AlInLuO$_{6}$Sc (R3) | r2SCAN | mean electron effective mass: 0.44 electron masses
GeSb2Se2Te2, sheet, +1.2% biaxial strain in its plane | GLLB-SC | mean electron effective mass: 0.15 electron masses
MoS$_{2}$Te$_{2}$W, freestanding sheet, biaxial in-plane strain ε = +1% | vdW-DF-cx | mean electron effective mass: 0.44 electron masses
berlinite AlPO4 (P3221), at 20 GPa | r2SCAN | mean electron effective mass: 0.45 electron masses
CdSeMoO6, isolated sheet, in-plane strain: -3%, biaxial | rSCAN | mean electron effective mass: 1.54 electron masses
Mg$_{2}$O$_{5}$Zn$_{3}$ (Cm), -1.5% (001) biaxial strain, out-of-plane dimension fixed | PBE | mean electron effective mass: 0.25 electron masses
AlB$_{3}$N$_{4}$ (Pmm2), at 1.5 GPa | PBE+D3(BJ) | mean electron effective mass: 0.75 electron masses
β-N$_{4}$Si$_{3}$ | PBE+D3 | mean electron effective mass: 0.50 electron masses [lab value: N4Si3 (amorphous): electron mass 0.5 m_e (film, approximate value)]
RbH8InN4 (P4/n) | r2SCAN | mean electron effective mass: 0.42 electron masses
O$_{4}$SiSn (F$\bar{4}$3m) | PBE | mean electron effective mass: 0.47 electron masses
O$_{6}$Pb$_{2}$TiZr (P4mm), -1% [100] uniaxial strain | PBE | mean electron effective mass: 0.93 electron masses
novgorodovaite (CaCH$_{2}$O$_{3}$Cl), under biaxial strain of -1% in the (001) plane | PBEsol (remark: doubtful) | mean electron effective mass: 3.07 electron masses
h-BN (P63/mmc), -2.4% uniaxial strain along [1-100] | rev-vdW-DF2 | mean electron effective mass: 0.52 electron masses
S$_{8}$Sn$_{3}$Zr (R$\bar{3}$m) | PBE | mean electron effective mass: 0.43 electron masses
Cl$_{6}$MnSi (R3) | rev-vdW-DF2 (remark: doubtful) | mean electron effective mass: 2.22 electron masses
HfO$_{6}$SnSr$_{2}$ (Fm$\bar{3}$m) | PBEsol | mean electron effective mass: 0.34 electron masses
HgPbSSe (P3m1) | TPSS | mean electron effective mass: 0.12 electron masses
HfO$_{8}$Si$_{2}$Sn (Pm), under biaxial strain of +1% in the (001) plane | PBEsol | mean electron effective mass: 0.44 electron masses
S$_{5}$Ta$_{2}$ (Pbam) | PBE | mean electron effective mass: 0.40 electron masses
antifluorite GeMg$_{2}$, at 3 GPa | PBE | mean electron effective mass: 0.22 electron masses [lab value: GeMg2 (Fm-3m) at ambient pressure: electron mass 0.18 m_e (quoted in a review)]
Ge$_{5}$Si$_{3}$Sn$_{2}$ (C2) | PW91+SOC (remark: doubtful) | mean electron effective mass: 0.12 electron masses
ScInGa2O6 (P3m1) | PBEsol | mean electron effective mass: 0.24 electron masses
AlGa$_{4}$P$_{5}$ (R3m), sheared by +6.75% between the [11$\bar{2}$0] and [1$\bar{1}$00] axes | r2SCAN | mean electron effective mass: 0.37 electron masses
CaO$_{4}$Zn$_{3}$ (Amm2) | mBJ | mean electron effective mass: 0.38 electron masses